Computed values

Calculations on Au4Li (R-3m) with DFT-PBE yield an average volume per atom of 17.1 Å^3/atom.

With rev-vdW-DF2, we obtain for NbN (Fm-3m) an average volume per atom of 10.8 Å^3/atom. As measured, NbN (Fm-3m) has a volume of 10.50 Å³/atom (diffraction).

Calculations on AuIn (R-3m) with r2SCAN+rVV10 (remark: doubtful: it relaxed to a cell whose proportions differ from the given one's by over 8%) yield an average volume per atom of 22.2 Å^3/atom.

Calculations on NiCuAl₂ (P2/m, #10) (-0.5% biaxial strain in the (001) plane) with PET-OMat-S (machine-learned potential) yield an average volume per atom of 12.9 Å^3/atom.

With vdW-DF-cx, we obtain for Bi₂TiAlO₆ (P4/mmm, #123) an average volume per atom of 11.5 Å^3/atom.

With vdW-DF-cx, we obtain for ZrTa₂C₃ (Immm, #71) an average volume per atom of 11.6 Å^3/atom.

With DFT-PBE, we obtain for SiO₂ (C2, #5) (at 10 GPa) an average volume per atom of 13.5 Å^3/atom. In experiments on SiO2 (P3221) at ambient pressure, the volume is 12.58 Å³/atom (298 K, diffraction).

With rev-vdW-DF2, we obtain for ordered MoSTe₀.₅Se₀.₅ (P3m1, #156) (-0.5% uniaxial strain along [11-20]) an average volume per atom of 20.0 Å^3/atom.

With PET-OMAD-S (machine-learned potential), we obtain for OsTcO₆ (P4/mmm, #123) an average volume per atom of 13.0 Å^3/atom.

Calculations on Mo3WSi8 (Immm) with CHGNet 0.3.0 (machine-learned potential) yield an average volume per atom of 13.6 Å^3/atom.

Calculations on Hf₃Se₂S₄ (P1̄, #2) with PET-OMAD-S+D3(BJ) (machine-learned potential) yield an average volume per atom of 21.1 Å^3/atom.

With DFT-r2SCAN, we obtain for AgInPBr (P2/m, #10) an average volume per atom of 22.7 Å^3/atom.

Calculations on TeSe₃ (P4/mmm, #123) (+1.6% uniaxial strain along [001]) with DFT-r2SCAN yield an average volume per atom of 25.0 Å^3/atom.

Calculations on bcc Ta with DFT (LDA) yield an average volume per atom of 17.2 Å^3/atom. As measured, Ta (Im-3m) has a volume of 18.01 Å³/atom (diffraction).

Calculations on FeCoPdNi (Pmmm, #47) (+1.5% biaxial strain in the (100) plane) with CHGNet 0.3.0 (machine-learned potential) yield an average volume per atom of 12.3 Å^3/atom.

With r2SCAN+D3(BJ)-ATM, we obtain for Ga2AsSb (P3m1) an average volume per atom of 25.5 Å^3/atom.